formula, space group, case, method, remark, result, experiment
tetragonal TiSrO3, P4mm, -, GGA-PBE, -, mean atomic volume 12.3 Å³ per atom, TiSrO3 (Pm-3m): volume 11.91 Å³/atom (diffraction)
trigonal NbTiHfN3, P3m1, -2.4% equibiaxial strain in (0001), GGA-PBE, -, "density of electronic states g(E) within roughly 0.2 eV on either side of the Fermi level 0.398 states/eV per atom; strain energy 17.02 meV per atom; average in-plane normal stress (+ tensile, − compressive) -10.48 GPa", -
tetragonal In2PAs, P-4m2, -, GW (G0W0@PBE), -, calculated min. direct gap 0.616 eV, -
cubic GaMn3N, Pm-3m, spins antiparallel between neighbouring (111) planes, GGA-PBEsol, -, net magnetic moment μ 0.00 Bohr magnetons per atom, -
HfSiGeO6, P2, -, HSE06@PBE, -, calculated bandgap 6.14 eV, -
orthorhombic MgCa2SrSi2, Pmn21, -, GGA-PBE, -, D_calc 2.399 g/cm³; average distance from each atom to its closest neighbor 2.873 Å; unit-cell edge length a 4.728 Å; cell length b 7.719 Å; unit cell dimension c 9.417 Å; Si-site bond distance averaged over the first neighbor shell 3.116 Å, -
orthorhombic CoRu7, Amm2, under uniaxial strain of -1% in the [001] direction, DFT-LDA, -, density of electronic states g(E) within roughly 0.2 eV on either side of the Fermi level 0.940 states/eV per atom, -
rhombohedral GeS, R3m, -4.5% equibiaxial strain in (0001), MACE-MPA-0 (machine-learned potential), doubtful: it relaxed to a cell whose proportions differ from the given one's by over 8%, wavenumber of the lowest-lying optical phonon at the Brillouin zone centre (negative if imaginary) 179.1 cm⁻¹, -
trigonal ZnCd2Te3, P3m1, -, HSE06@PBE, -, calculated bandgap 1.28 eV, -
tetragonal Ti2PbBaS6, P4/mmm, -, PET-OMat-S (machine-learned potential), -, mean atomic volume 22.2 Å³ per atom, -
orthorhombic In2Al2Ba3, Immm, -, GGA-PBEsol, -, ΔHf -0.29 eV/atom, -
ZnSnBr6, -, "sheet, +4% biaxial strain in its plane", HSE, -, ionisation energy 8.11 eV, -
tetragonal PdTiSi2, P4/mmm, -, GGA-PBE, -, mean atomic volume 14.3 Å³ per atom, -
rhombohedral MoReLi2O6, R-3, -, MACE-MPA-0 (machine-learned potential), without LO-TO splitting, highest Γ-point phonon frequency 672 cm⁻¹, -
La2Pt3Pd3, P-4m2, +1% biaxial strain in the (100) plane, PET-OMAD-S (machine-learned potential), -, "strain energy -4.018 meV per atom; average in-plane normal stress (+ tensile, − compressive) -1.650 GPa", -
monoclinic ZnMgO2, Pm, +2% biaxial (010) strain at constant perpendicular cell length, rigid-ion Morse (force field), -, "strain energy 7.934 meV per atom; average in-plane normal stress (+ tensile, − compressive) 5.156 GPa", -
hexagonal ScYO3, P63/mmc, -1.5% equibiaxial strain in (0001), LAK, -, calculated min. direct gap 3.764 eV, -
tetragonal ZnAgPt2, P4/mmm, -, vdW-DF, doubtful: it includes the strain energy of another functional's geometry, ΔHf -0.23 eV/atom, -
monoclinic Ni4Si3Ge, Pm, under uniaxial strain of +2% in the [100] direction, GFN1-xTB (tight binding), doubtful: it relaxed to a cell whose proportions differ from the given one's by over 8%, mean atomic volume 13.8 Å³ per atom, -
monoclinic C11Si, Cm, -, HSE, -, calculated bandgap 3.14 eV, -
trigonal Zn2SeTe, P3m1, applied [11-20]–[1-100] shear of +1.5%, Stillinger-Weber (force field), -, wavenumber of the lowest-lying optical phonon at the Brillouin zone centre (negative if imaginary) 75.93 cm⁻¹, -
frohbergite (FeTe2), -, -, GGA-PBEsol, -, mean atomic volume 20.4 Å³ per atom, volume 21.44 Å³/atom (diffraction)
Ga2AsBi, P-4m2, at 2 GPa, optB86b-vdW, -, density of electronic states g(E) within roughly 0.2 eV on either side of the Fermi level 0.413 states/eV per atom; ⟨vF⟩ 10.08 10⁵ m/s, -
Pd3Ir3GeSi2, P-6, -, r²SCAN+rVV10, -, density of electronic states g(E) within roughly 0.2 eV on either side of the Fermi level 0.621 states/eV per atom, -
monoclinic ZnMgS2, Cm, -1.2% equibiaxial strain in (001), GGA-PBEsol, -, mean atomic volume 20.5 Å³ per atom, -
cubic ZrZnCe2O6, Fm-3m, -, GGA-PBE, -, maximum site-projected spin moment 0.982 μB, -
rhombohedral InSbSe3, R3m, at 2 GPa, r²SCAN, -, density of electronic states g(E) within roughly 0.2 eV on either side of the Fermi level 0.365 states/eV per atom, -
vacancy-ordered double perovskite SnCs2Cl6, -, -3% equibiaxial strain in (110), r²SCAN, -, calculated bandgap 3.04 eV, "unstrained SnCs2Cl6 (cubic vacancy-ordered double perovskite, Fm-3m): optical gap 3.97 eV (powder, UV-visible reflectance/absorption)"
orthorhombic Ag5PS4I2, Amm2, -, PET-OMat-S (machine-learned potential), -, compression modulus 32 GPa, -
rhombohedral MgGeN2, R3m, -0.8% equibiaxial strain in (0001), WC, doubtful: the gap is so narrow that the bands may be crossed or inverted, calculated min. direct gap 0.080 eV, "MgGeN2 (Pna21): band gap 4.28 eV (film, optical transmittance)"
monoclinic MnSbS3, C2/m, -, DFT-LDA, -, mean atomic volume 19.6 Å³ per atom, -
HfPtSi2, Pmn21, -, WC, doubtful: it includes the strain energy of another functional's geometry, ΔHf -0.68 eV/atom, -